First-principles data

| Crystal | Symmetry | Case | Functional | Remark | Result | expt. |
|---|---|---|---|---|---|---|
| Mo2Se2STe | - | two-dimensional (2D) nanosheet | DFT-PBEsol | - | lattice constant a 3.289 Å; lattice constant b 5.681 Å; mean distance to the nearest neighbour 2.484 Å; height between the outermost atoms 3.512 Å | - |
| VMoS2Te2 | P3m1 | - | DFT (LDA) | doubtful: it includes the strain energy of another functional's geometry | formation energy -0.66 eV per atom | - |
| FeGaO3 | R32 | at 4 gigapascals | r²SCAN+rVV10 | - | net magnetic moment 0.00 μB per atom | FeGaO3 (orthorhombic Pc2_1n, Pna21) at ambient pressure: saturation moment per atom 0.09 μB (ceramic, 5 K, vibrating sample magnetometry) |
| α-cristobalite SiO2 | P41212 | - | BKS (force field) | doubtful | energy relative to the I-42d structure -27.18 meV/atom | - |
| NaMgAs | P4/nmm | -0.75% [001] uniaxial strain | DFT-PBE | without LO-TO splitting | highest zone-center phonon frequency 304 cm⁻¹ | - |
| InGaAlAs3 | Imm2 | - | DFT-PBEsol | - | calculated smallest direct gap 0.448 eV | - |
| GaAl5P6 | Cm | - | DFT-PBE | - | formation energy -0.59 eV per atom | - |
| ordered Si0.5Ge0.5 | C2/m | biaxial ε_∥ = -1.5%, (100) plane | PBE0@PBE | - | calculated band gap 1.50 eV | Si0.5Ge0.5 (alloy, amorphous): optical gap 1.43 eV (film, hydrogenated a-Si,Ge:H, about 50 at.% Ge, magnetron sputtered, Tauc plot) |
| ordered Ge0.0625Si0.9375 | Amm2 | +1.5% (010) biaxial strain, out-of-plane dimension fixed | DFT-PBEsol | - | hole mass (harmonic mean over directions) 0.210 m_e; energy relative to the unstrained cell 6.395 meV/atom; mean in-plane stress, positive in tension 3.255 GPa | - |
| MnFe2Pd4Pt5 | Pmm2 | +1% [010] uniaxial strain | DFT-PBE | - | calculated band gap 0.00 eV | - |
| PbSn | P4/mmm | - | WC | - | volume 30.1 Å³ per atom | - |
| Bi2Te3 | R-3m | - | PET-OMat-S+D3(BJ) (machine-learned potential) | - | volume 33.8 Å³ per atom | volume 33.95 Å³/atom (diffraction) |
| Pt4Ni2Ge2Si | Amm2 | biaxial ε_∥ = -3%, (001) plane | DFT-PBEsol | - | density of states within about 0.2 eV of the Fermi level 0.231 states/eV per atom; energy relative to the unstrained cell 20.50 meV/atom; mean in-plane stress, positive in tension -7.555 GPa | - |
| ordered Sc0.5Al0.5N | P-3m1 | biaxial ε_∥ = +1.5%, (0001) plane | DFT-PBEsol | - | lattice constant a 3.067 Å; lattice constant c 14.73 Å; density 4.149 g/cm³; mean distance to the nearest neighbour 2.144 Å; shortest distance from N to its first shell of neighbours 2.095 Å; longest distance from N to its first shell of neighbours 2.204 Å | - |
| Cd2PI | R3m | +1% uniaxial strain along [1-100] | DFT-PBEsol | - | lattice constant a 4.367 Å; lattice constant c 22.58 Å; density 5.152 g/cm³; mean distance to the nearest neighbour 2.587 Å; shortest distance from P to its first shell of neighbours 2.437 Å; longest distance from P to its first shell of neighbours 2.517 Å | - |
| PbSnZnSe3 | P3m1 | - | rev-vdW-DF2 | - | formation energy -0.46 eV per atom | - |
| GeBiSb3Te7 | P3m1 | uniaxial strain ∥ [1-100]: -2.4%, transverse dimensions constant | PBE0@PBE | doubtful: the step to a band edge, which was taken from another method's bands, may not hold here | calculated band gap 0.66 eV | - |
| CrBC | P-6m2 | - | DFT-r2SCAN | - | volume 7.4 Å³ per atom | - |
| ErS2 | P4/nmm | - | DFT-HSE06 | - | net magnetic moment 1.00 μB per atom | - |
| Lu2ZnS4 | Fd-3m | - | PBE+D3(BJ) | - | hole mass (harmonic mean over directions) 0.432 m_e | - |
| NdAlSi | I41md | +1.5% biaxial strain in the (001) plane | DFT-PBE | - | strain normal to the (001) plane -0.742 % | - |
| Li4Cd2SnGeS8 | Pm | at 2 gigapascals | MACE-MPA-0 (machine-learned potential) | - | volume 21.6 Å³ per atom | - |
| W2CSi | P-6m2 | - | DFT-PBEsol | - | volume 12.4 Å³ per atom | - |
| LiBO2 | P3m1 | - | DFT (LDA) | - | density 2.893 g/cm³; mean distance to the nearest neighbour 1.503 Å; lattice constant a 2.624 Å; lattice constant c 4.790 Å; mean distance from the O site to its first shell of neighbours 1.557 Å | LiBO2 (phase not stated): density 2.18 g/cm³ (298 K, monoclinic) |
| ZnSiPBi | R3m | at 1.5 gigapascals | AM05 | - | volume 23.8 Å³ per atom | - |
| Ge5Si7 | P3m1 | - | DFT-PBE | - | mean electron effective mass 0.28 electron masses | - |
| Ba2ZnS3 | Pnma | -1.5% biaxial strain in the (001) plane | DFT-PBE | - | longest distance from Zn to its first shell of neighbours 2.464 Å; strain normal to the (001) plane 1.147 % | - |
| Y2ScInN4 | P2/m | biaxial ε_∥ = -1.5%, (010) plane | GW (G0W0@PBEsol) | - | calculated smallest direct gap 1.462 eV | - |
| MoAg | P21/m | - | DFT-PBEsol | without LO-TO splitting | highest zone-center phonon frequency 229 cm⁻¹ | - |
| Al2B3N4P | Imm2 | - | PW91 | doubtful: it includes the strain energy of another functional's geometry | formation energy -0.79 eV per atom | - |
| orthorhombic perovskite BaTiO3 | - | biaxial ε_∥ = +1%, (010) plane | DFT-HSE06 | - | calculated band gap 3.63 eV | unstrained BaTiO3 (perovskite, P4mm): band gap 3.3 eV (approximate) |
| GaBiO3 | R-3c | - | revPBE | - | hole mass (harmonic mean over directions) 0.988 m_e | - |